Simulation summary

Crystal  Space group  System  Method  Transverse wave speed cT in a polycrystalline solid [km/s]  θD from the mean sound velocity [K]  measured
monoclinic PbSbS2Br  C2/m  -  PBEsol  1.662  182.7  -
YScInN3  P-3m1  P-3m1 order with 33% unlike pairs  PET-OMat-S (machine-learned potential)  3.935  552.6  -
orthorhombic Al6VY  Cmmm  Amm2 order with 80% unlike pairs  PET-OMAD-S (machine-learned potential)  4.087  527.6  -
rhombohedral ordered In0.5Al1.5O3  R32  R3 order with 38% unlike pairs  MACE-MPA-0 (machine-learned potential)  4.656  722.8  -
monoclinic HgCd2MgTe4  Cm  -  PBE  1.511  153.8  -
orthorhombic HgSrPBr  Pmm2  -  revPBE+D3(BJ)  1.337  146.0  -
monoclinic Al2PtRh  C2/m  -  PBEsol  2.599  358.2  -
rhombohedral ordered AlAs0.5Sb0.5  R3m  -  optB88-vdW  2.995  330.2  -
In3P2As  I-4m2  -  r2SCAN+D4  2.536  282.9  -
body-centered tetragonal ZnO  -  -  LDA+U  2.585  387.9  ZnO (P63mc): transverse speed of sound 2.945 km/s (300 K), Debye temperature 419 K (298 K, from elastic constants, sound velocities)
tetragonal WSi2  I4/mmm  -  PBE  4.424  605.7  Debye temperature 715 K
orthorhombic NbWSi2  Immm  on the lattice of TiNbSi2  PBEsol  2.534  345.6  -
trigonal AlInPAs  P3m1  -  PBEsol  2.804  322.6  -
orthorhombic PdSi  Pmmn  -  PBEsol  2.587  360.1  -
cubic PbTiO3  Pm-3m  -  PBEsol  3.440  497.5  PbTiO3 (P4mm): Debye temperature 337 K (polycrystal, calorimetric, specific heat)
2H-SiC  -  started as wurtzite  PBEsol+D3(BJ)  7.577  1141  SiC (phase not stated): transverse speed of sound 7.27 km/s, Debye temperature 1200 K (298 K)
monoclinic Ta2YLaO8  C2  -  PBEsol  2.970  422.5  -
hcp Mg  P63/mmc  -  LDA  3.530  420.2  transverse speed of sound 3.1 km/s (293 K), Debye temperature 330 K (hexagonal)
trigonal Ga3PAs2  P3m1  -  PBE  3.044  354.2  -
open-framework Si (Si24)  Cmcm  -  spline MEAM (force field)  4.626  558.2  Si (Fd-3m): transverse speed of sound 5.34 km/s; Si (diamond, Fd-3m): Debye temperature 640 K (300 K)
orthorhombic ordered Si0.5Ge0.5  I212121  -  PBEsol  3.790  450.4  -
fcc Ag  -  -  PBEsol  1.830  240.4  transverse speed of sound 1.61 km/s (polycrystal, 295 K), Debye temperature 215 K (representative value)
orthorhombic SnCsClI2  Pmmm  -  PBE  1.175  111.2  -
orthorhombic Fe3Mn  Pmm2  -  PBEsol  4.650  714.8  -